{"compound": "Al2GaTi", "space_group": "No. 139", "method": "HSE", "calculated Eg [eV]": 0.00}
{"compound": "NiPd3Si2", "space_group": "No. 115", "method": "HSE", "remark": "without LO-TO splitting", "top zone-centre optical mode [cm⁻¹]": 357}
{"compound": "La3Y3Zn3AlGa2", "space_group": "Imm2", "method": "r²SCAN", "E_form [eV/atom]": -0.47}
{"compound": "ordered In0.2Al0.8Sb", "space_group": "No. 44", "system": "+3% (001) biaxial strain", "method": "GGA-PBEsol", "elastic strain energy [meV/atom]": 12.02, "avg. in-plane stress (+ = tension) [GPa]": 2.061}
{"compound": "ordered Cd0.75Mg0.25S0.5Te0.5", "space_group": "No. 160", "method": "PET-OMAD-S (machine-learned potential)", "remark": "without LO-TO splitting", "top zone-centre optical mode [cm⁻¹]": 356}
{"compound": "GaSc2N3", "space_group": "No. 156", "method": "GGA-PBEsol", "remark": "without LO-TO splitting", "top zone-centre optical mode [cm⁻¹]": 668}
{"compound": "ordered Zr0.5Ti0.5Te2Br2", "space_group": "No. 5", "method": "r2SCAN+D3(BJ)", "atomic volume [Å³/atom]": 29.9}
{"compound": "ordered Ge0.25Si0.75", "space_group": "No. 160", "measured": "Ge0.25Si0.75 (diamond-type random alloy, Fd-3m): highest zone-centre phonon = 502 cm⁻¹ (film, 300 K, Raman scattering)", "method": "r²SCAN", "remark": "without LO-TO splitting", "top zone-centre optical mode [cm⁻¹]": 502}
{"compound": "KAg2SbSe4", "space_group": "I-42m", "system": "-1% biaxial strain in the (100) plane", "method": "GGA-PBEsol", "atomic volume [Å³/atom]": 27.9}
{"compound": "GaAgBaGe2", "space_group": "No. 119", "method": "GGA-PBEsol", "lowest optical phonon frequency at Γ (imaginary shown as negative) [cm⁻¹]": -27.65}
{"compound": "CdPdTi6", "space_group": "No. 200", "method": "HISS", "calculated Eg [eV]": 0.00}
{"compound": "VNb8", "space_group": "No. 139", "method": "r²SCAN", "atomic volume [Å³/atom]": 17.5}
{"compound": "Ta2Se", "space_group": "P4/nmm", "system": "+0.8% uniaxial strain along [100]", "measured": "unstrained Ta2Se (P4/nmm): a = 3.375, c = 9.832 Å (diffraction)", "method": "r2SCAN+D3(BJ)", "c-axis length [Å]": 9.890, "mass per unit volume [g cm⁻³]": 13.03, "avg. NN distance rNN [Å]": 2.720, "minimum first-shell distance around Ta [Å]": 2.668, "longest center-to-vertex distance in the Ta coordination polyhedron [Å]": 3.390, "average lateral strain [%]": -0.259}
{"compound": "MgNi2FeN", "space_group": "No. 123", "method": "vdW-DF-C09", "net spin moment [Bohr magnetons per atom]": 0.38}
{"compound": "CaLiAs", "space_group": "No. 194", "method": "WC", "directional harmonic mean hole mass ⟨1/mh*⟩⁻¹ [mₑ]": 0.200}
{"compound": "In2Al3GaAs4P2", "space_group": "Cm", "system": "at 4 GPa", "method": "LDA", "atomic volume [Å³/atom]": 22.1}
{"compound": "ordered Sn0.25Si0.375Ge0.375", "space_group": "No. 8", "method": "GFN1-xTB (tight binding)", "polycrystalline shear modulus in the Voigt-Reuss-Hill approximation [GPa]": 28.52, "E_VRH [GPa]": 75.14, "maximum zone-centre vibrational frequency of the computational cell [cm⁻¹]": 362.9, "formation energy referenced to the Imm2 phases of SnSi3 and SnGe3 [meV/atom]": -65.08, "Poisson's ratio (Hill)": 0.317, "estimated Vickers hardness (empirical correlation) [GPa]": 4.307}
{"compound": "Ba2SeH2", "space_group": "I4/mmm", "system": "+1% biaxial strain in the (100) plane", "method": "GGA-PBEsol", "remark": "without LO-TO splitting", "top zone-centre optical mode [cm⁻¹]": 843}
{"compound": "Ga2AlN3", "space_group": "I-4m2", "system": "+0.8% uniaxial strain along [110]", "method": "PET-OMAD-S (machine-learned potential)", "isotropic average of the lattice thermal conductivity tensor at 300 K [W/(m·K)]": 100.1, "phonon thermal conductivity κph in the plane normal to c at 300 K [W/(m·K)]": 112.5, "orientation-averaged phonon thermal conductivity at 300 K for isotopically pure material [W/(m·K)]": 108.3}
{"compound": "Ti6GeSi2", "space_group": "No. 189", "method": "HSE", "density of states N(E) averaged over approximately EF ± 0.2 eV [states/eV per atom]": 0.436}
{"compound": "NbPt", "space_group": "P4/nmm", "system": "on the lattice of WPt", "method": "GGA-PBEsol", "density of states N(E) averaged over approximately EF ± 0.2 eV [states/eV per atom]": 0.593, "Fermi velocity averaged over the Fermi surface [10⁵ m/s]": 5.180, "Drude plasma energy ħω_p averaged over directions [eV]": 5.955, "ħω_p,ab [eV]": 6.323, "ħω_p,c [eV]": 5.142, "mean ρ0 × λ over crystal directions [10⁻¹⁶ Ω m²]": 8.638}
{"compound": "RbAgC2", "space_group": "P4/mmm", "method": "PBE0", "atomic volume [Å³/atom]": 27.5}
{"compound": "InGaBAlAs4", "space_group": "Pm", "method": "HSE12s", "electron effective mass [mₑ]": 0.09}
{"compound": "ordered Mg0.25Hg0.75Se0.75Te0.25", "space_group": "No. 156", "method": "LDA", "remark": "doubtful: it includes the strain energy of another functional's geometry", "E_form [eV/atom]": -0.42}
{"compound": "MgLiKO2", "space_group": "No. 12", "method": "GGA-PBEsol", "remark": "doubtful", "directional harmonic mean hole mass ⟨1/mh*⟩⁻¹ [mₑ]": 2.694}
{"compound": "Al7Ag", "space_group": "No. 10", "method": "WC", "density of states N(E) averaged over approximately EF ± 0.2 eV [states/eV per atom]": 0.389}
{"compound": "TlNa2KBrCl3", "space_group": "No. 6", "system": "+1.5% (001) biaxial strain", "method": "CAM-B3LYP", "calculated minimum direct band gap [eV]": 7.468, "elastic strain energy [meV/atom]": 1.207, "avg. in-plane stress (+ = tension) [GPa]": 0.442}
{"compound": "WPbF6", "space_group": "No. 149", "method": "GGA-PBEsol", "density of states N(E) averaged over approximately EF ± 0.2 eV [states/eV per atom]": 1.702, "polycrystalline shear modulus in the Voigt-Reuss-Hill approximation [GPa]": 7.09, "E_VRH [GPa]": 19.43, "single-crystal elastic constant C11 [GPa]": 26.23, "single-crystal elastic constant C12 [GPa]": 19.07, "single-crystal elastic constant C13 [GPa]": 27.98}
{"compound": "PdHfGe", "space_group": "No. 186", "method": "r²SCAN", "calculated Eg [eV]": 0.00}
{"compound": "Mn3Ba2As2O2", "space_group": "No. 119", "method": "PBEsol+DMFT", "calculated Eg [eV]": 0.00}
{"compound": "ordered AgGaS1.5Te0.5", "space_group": "No. 5", "system": "-0.75% (010) biaxial strain", "method": "AM05", "atomic volume [Å³/atom]": 23.0}
{"compound": "RbCN", "space_group": "No. 59", "method": "GGA-PBEsol", "directional harmonic mean hole mass ⟨1/mh*⟩⁻¹ [mₑ]": 3.352, "polycrystalline shear modulus in the Voigt-Reuss-Hill approximation [GPa]": 4.32, "E_VRH [GPa]": 11.82, "Poisson's ratio (Hill)": 0.368, "longitudinal sound velocity vl (polycrystalline) [km s⁻¹]": 2.930}